First-principles data

When bcc Pt is calculated with rSCAN (remark: doubtful: it includes the strain energy of another functional's geometry), the energy relative to fcc is 99.34 meV per atom.
We ran PBEsol on Ba2FeVO6 (Pmm2, orthorhombic) and found that its volume per atom is 12.2 Å³/atom.
We ran r2SCAN on tetragonal K2SnCl6 and found that its average electron effective mass is 0.63 m0.
We ran SevenNet-0 (machine-learned potential) on BaMnPAs (I4/mmm, tetragonal) (remark: without LO-TO splitting) and found that its highest phonon wavenumber at q = 0 (without LO–TO splitting) is 312 1/cm.
In the lab, LaRu2Si2 (I4/mmm) shows a = 4.22, c = 9.951 Å (diffraction). We ran PBEsol on LaRu2Si2 (I4/mmm, tetragonal) and found that its density ρ is 7.597 g cm⁻³, its mean nearest-neighbour (NN) spacing is 2.546 Å, its a is 4.199 Å, its cell length c is 9.849 Å and its average distance from the La site to its 18 nearest neighbors is 3.285 Å.
We ran PBE on RuNiAl2 (P4mm) and found that its calculated electronic band gap is 0.00 eV.
We ran PBEsol on Ba2ZrSnO6 (P4/mmm) (-1% uniaxial strain along [110]) and found that its average transverse strain is 0.234 %.
When AuTa (P4/mmm, tetragonal) (on the lattice of AuCu) is calculated with WC, the density of states within about 0.2 eV of the Fermi energy is 0.677 states/eV per atom and the Fermi-surface average of vF is 6.185 10⁵ m/s.
We ran PBE on NaTaO3 (Amm2, orthorhombic) (remark: without LO-TO splitting) and found that its highest phonon wavenumber at q = 0 (without LO–TO splitting) is 580 1/cm.
When Nb2Mo3Co3 (Amm2, orthorhombic) is calculated with WC (remark: doubtful: it includes the strain energy of another functional's geometry), the formation energy is 0.18 eV atom⁻¹.
When a 2D form of TaSe2 (+3% uniaxial strain along a shortest lattice vector, other dimensions held) is calculated with PET-MAD-S 1.6 (machine-learned potential), the strain energy is 7.001 meV per atom and the σ2D (uniaxial, tensile positive) is 2.159 N/m.
We ran PBE on Ba2LaFe3O9 (P-3m1, trigonal) (at 5 GPa) and found that its density of states within about 0.4 eV of the Fermi energy is 0.291 states/eV per atom, its near-EF spin polarization is -43.24 % and its highest spin moment of any atom is 2.816 μ_B.
Experimentally, FePd (P4/mmm) has an ordered moment of 3.01 μB (for Fe, extrapolated from room temperature to 0 K, by neutron diffraction). We ran PBEsol on L10 FePd (spins alternating (100) planes) and found that its density of states within about 0.4 eV of the Fermi energy is 1.076 states/eV per atom, its highest spin moment of any atom is 2.844 μ_B and its energy relative to the ferromagnetically initialized state is 92.46 meV per Fe atom.
We ran SCAN on In3Cu5O4 (Cm, monoclinic) (at 3 GPa) (remark: doubtful) and found that its density of states within about 0.4 eV of the Fermi energy is 0.181 states/eV per atom.
When Ag2InVO5 (P4mm) is calculated with r2SCAN+rVV10 (remark: doubtful), the density of states within about 0.2 eV of the Fermi energy is 0.207 states/eV per atom.
We ran HSE06@PBE on a sheet of WMoSe4 and found that its electron affinity (EA) is 3.36 eV.